Calculated properties

Calculations on hexagonal ScPd₃ [P6₃/mmc] with r²SCAN yield a V/N of 15.8 A^3/atom. Experimentally, ScPd3 (Pm-3m) has a volume of 15.50 Å³/atom (diffraction). Calculations on a (03-1) slab of triclinic Hf₂Zr₄SiBr₁₂ [P-1] with r2SCAN+rVV10 (remark: perhaps lowered by a distortion) yield a surface energy per unit area of 0.26 J/m2. Calculations on gallium replacing silicon (Ga_Si) in orthorhombic Be₂Al₅Si₂As₉ [C222] with a hydrogen-like model (on r2SCAN's band mass) (remark: a hydrogen-like estimate) yield a deepest defect energy level (above the VBM or below the CBM, whichever is closer) of 0.06 eV and a Ga acceptor level above the valence band maximum of 0.06 eV. Calculations on orthorhombic lanthanum gallate [Pnma] with r2SCAN+U yield a V/N of 11.8 A^3/atom. Measurements on it find a volume of 11.78 Å³/atom (diffraction). Calculations on rhombohedral boron monosulfide with HSE yield a calculated bandgap energy of 2.93 eV. Experiment gives BS (R-3m) a band gap of 3.1 eV (rhombohedral layered r-BS, powder, 300 K, UV-visible absorption spectroscopy). Calculations on orthorhombic CsPrF₄ [Pnma] with HSE (remark: 4f levels left out) yield a calculated direct band gap of 9.07 eV. With r²SCAN, we obtain for trigonal PdAuRe₂N₄ [P-3m1] a bulk modulus K of 281 GPa. With r²SCAN, we obtain for a (11-21) slab of hexagonal La₃RuPt₂In₃ [P-6] (remark: on the La2RuPt side of (11−21), next to La and Ru) an adsorption energy ΔE_ads of CH₄ dissociated into neighboring fragments, calculated with r2SCAN of -0.34 eV. Calculations on the (120) surface of Rh2SnAs [Pmn21] with r2SCAN+rVV10 yield a work function Φ of 4.90 eV. With HSE, we obtain for monoclinic YIn₂B₃O₉ [C2/c] a net magnetization of 0.00 μB per atom. Calculations on a (001) slab of orthorhombic ordered Ba₀.₅Sr₀.₅Cu [Pmmn] with r²SCAN yield a surface energy per unit area of 0.22 J/m2. Calculations on LiBa2AlSi2 [P-4m2] with r2SCAN+rVV10 yield a V/N of 25.7 A^3/atom.